## Au2GeSe3 [Cm]
r2SCAN meta-GGA results
atomic volume: 25.7 A^3/atom

## Zr6CAs [R-3]
DFT (PBEsol) results
atomic volume: 19.5 A^3/atom

## Nb2PtCo3 [R-3m], +1% uniaxial strain along [1-100]
r2SCAN meta-GGA results
atomic volume: 13.5 A^3/atom

## Zr3NbCN3 [P4/mmm]
r2SCAN meta-GGA results
atomic volume: 11.9 A^3/atom

## Si5Ge3Sn2 [Cm], under uniaxial strain of +0.75% in the [001] direction
GFN1-xTB (tight binding) results
atomic volume: 24.3 A^3/atom

## Pt7Ru2 [P-31m]
HSE06 hybrid DFT results
atomic volume: 14.7 A^3/atom

## Hg3Cd5S8 [P3m1], P3m1 chemical order, 25% hetero-pairs
Stillinger-Weber (force field) results
atomic volume: 25.0 A^3/atom

## Ti3ScP2 [I4mm]
MS-PBEl results
atomic volume: 15.8 A^3/atom

## AlTi4N3 [P63/mmc], (10-10) biaxial strain, ε = +3%
HSE06 hybrid DFT results
atomic volume: 11.6 A^3/atom
measured: unstrained AlTi4N3 (P63/mmc): volume 11.33 Å³/atom (diffraction)

## InGa3Te2Se2 [Cm], -3% uniaxial strain along [010]
PET-OMat-S+D3(BJ) (machine-learned potential) results
atomic volume: 28.0 A^3/atom

## Hg4Mg3Se7 [R3m]
PET-MAD-S 1.6 (machine-learned potential) results
atomic volume: 28.3 A^3/atom

## BaCa2Cu2In2 [R-3m]
optPBE-vdW results
atomic volume: 29.6 A^3/atom

## In2Pb3O6 [I4/mmm]
DFT (PBEsol) results
atomic volume: 15.9 A^3/atom

## PtCu3RuTa [Cc]
PET-MAD-S 1.6 (machine-learned potential) results
atomic volume: 13.4 A^3/atom

## NiZrGe [P4/nmm], P = 5 GPa
DFT (PBEsol) results
atomic volume: 15.0 A^3/atom

## In5RhSc [P4/mmm], under uniaxial strain of +0.5% in the [100] direction
PET-MAD-S 1.6 (machine-learned potential) results
atomic volume: 21.9 A^3/atom